Task: estimate the vdW-DF2 result for In₂ScAlO₆ in C2/m.
Answer: average volume per atom 11.9 Å3/atom

Q: What does r2SCAN+D3(BJ) give for FeBr₄ in I-42m?
A: The average volume per atom is 30.2 Å3/atom.

Task: estimate the r2SCAN-L result for AlSiO₃ in P-31m (+1.5% equibiaxial strain in (0001)).
Answer: average volume per atom 10.9 Å3/atom

Q: What does SevenNet-l3i5 (machine-learned potential) give for Ru₄Ir₅ in I4/mmm?
A: The average volume per atom is 14.2 Å3/atom.

Task: estimate the DFT (PBEsol) result for Mo₂Ru₇Co in P3m1.
Answer: average volume per atom 13.4 Å3/atom

Q: What does DFT (PBEsol) give for Sr2MgAsPO8 in R3m?
A: The average volume per atom is 12.6 Å3/atom.

Task: estimate the DFT (PBEsol) result for RhAl₅Ir₃ in Imm2.
Answer: average volume per atom 14.0 Å3/atom

Q: What does DFT (r2SCAN) give for rock-salt SrO in Fm-3m?
A: The average volume per atom is 17.3 Å3/atom.
In the lab, it shows a volume of 17.19 Å³/atom (298 K, diffraction).

Task: estimate the DFT (r2SCAN) result for NbAl₅ in R32.
Answer: average volume per atom 16.0 Å3/atom

Task: estimate the GFN1-xTB (tight binding) result for Ge₅Si₈C in R3m.
Answer: average volume per atom 21.1 Å3/atom

Q: What does r2SCAN+D3(BJ)-ATM give for C₆FCl₂N₃O₆ in C2 (P = 1.5 GPa)?
A: The average volume per atom is 13.1 Å3/atom.

Task: estimate the DFT (r2SCAN) result for In6Ga2N in Fm-3m.
Answer: average volume per atom 22.6 Å3/atom